Calculated properties

Crystal; Symmetry; Case; Method; Remark; Result; measured
As2S3; C2/m; Sn-on-As substitution (6-fold site), 1 in 12; r2SCAN0; -; "calculated widest band gap in the vicinity of the Fermi level 1.064 eV; calculated electronic gap between occupied and empty levels 0.000 eV"; undoped As2S3 (orpiment, P21/c): band gap = 2.6 eV (approximate)
orthorhombic BaCl2; -; -; SevenNet-0 (machine-learned potential); -; ΔHf -2.65 eV per atom; formation enthalpy = -858.6 kJ/mol
MoWTe4; Pmmn; two-dimensional (2D) nanosheet, 4 layers; rVV10; -; "avg. NN distance rNN 2.765 Å; thickness between the outermost atoms 25.03 Å; mean interlayer spacing ⟨d⟩ 7.124 Å"; -
Zr2HfS4Se2; Cm; -; HSE06@PBE; -; calculated energy gap 1.37 eV; -
zinc-blende AgBr; -; -; r2SCAN+D4; -; volume 30.0 Å³ per atom; AgBr (Fm-3m): volume = 24.04 Å³/atom (diffraction)
TiZrO4; I41/a; (0 0 1) facet, 10.4 Å film; PBEsol; -; E_vac − E_CBM 4.31 eV; -
In5P4As; R3m; -; PBE; -; lowest ω_opt(Γ) (< 0 if imaginary) 34.82 cm-1; -
rutile SnO2; -; N-on-O substitution, 1 in 16; PBE0@PBE; -; "calculated widest band gap in the vicinity of the Fermi level 3.108 eV; calculated electronic gap between occupied and empty levels 3.108 eV; total spin moment ms of the cell 1 μ_B; maximum atom-resolved spin moment 0.311 μ_B"; undoped SnO2 (rutile, P42/mnm): band gap = 3.5 eV
Zn3SSeTe; Cm; -; PBE; -; "unit-cell edge length a 13.56 Å; unit-cell edge length b 4.095 Å; lattice parameter c 5.763 Å; mass per unit volume 4.983 g/cm³; avg. NN distance rNN 2.435 Å; interaxial angle β in the conventional cell 115.1 deg"; -
KNa5Au2O2; I4/mmm; -; PBEsol; doubtful; directionally averaged hole effective mass (harmonic mean) 1.221 m0; -
ZnMg3Cd8Pt2Pd2; Fmm2; -; r2SCAN; -; density of states within about 0.4 eV of the Fermi energy 0.348 states/eV per atom; -
FeNi; P-6m2; (11-20) facet, 3.7 Å film; MEAM (force field); -; specific surface energy 2.16 J m-2; -
BiBr3; C2/m; -; PET-OMAD-S (machine-learned potential); doubtful: it includes the strain energy of another functional's geometry; ΔHf -0.88 eV per atom; BiBr3 (P21/c): formation enthalpy = -63 kcal/mol (298 K)
Co3LiO6; C2/m; neutral vacancy on the Co sublattice (site 2 of 2), 30-atom cell, from the pure elements; PBEsol; doubtful; E_f 3.92 eV; -
BiSbSeTe2; R3m; sheet, 1 layer; PBE+D3(BJ); -; energy of cleavage 0.47 J m-2; -
GeBiSbTe4; Pm; two-dimensional (2D) nanosheet, 1 layer; rev-vdW-DF2; -; "avg. NN distance rNN 2.976 Å; thickness between the outermost atoms 11.27 Å; unit-cell edge length a 4.272 Å; unit-cell edge length b 7.399 Å"; -
NiPdSi2; Pmn21; (0 1 0) facet, 10.9 Å film; PBE; -; density of states within about 0.2 eV of the Fermi energy 0.348 states/eV per atom; -
Ga2SeS; R3m; two-dimensional (2D) nanosheet, 1 layer; r2SCAN+D3(BJ); doubtful; E_vac − E_CBM 3.75 eV; -
B2 RuTi; -; -; PBE; -; density of states within about 0.4 eV of the Fermi energy 0.297 states/eV per atom; -
AlScN2; I41/amd; (1 0 1) facet, 7.7 Å film; RPBE; doubtful: it includes the strain energy of another functional's geometry; specific surface energy 1.27 J m-2; -
LaNi2SnSi; I4mm; As substituting for Si, 1 in 5; PBE; -; density of states within about 0.4 eV of the Fermi energy 0.719 states/eV per atom; -
ScInN2; -; (110) film, about 9 Å thick ({100} on the underlying cubic axes); LDA; doubtful: the gap is so narrow that the bands may be crossed or inverted; calculated energy gap 0.07 eV; -
Ni2HfSi2; I4/mmm; (1 0 0) facet, 7.5 Å film; PBEsol; doubtful: it includes the strain energy of another functional's geometry; specific surface energy 2.52 J m-2; -
PbGe; F-43m; -; PBE; -; density of states within about 0.4 eV of the Fermi energy 0.212 states/eV per atom; -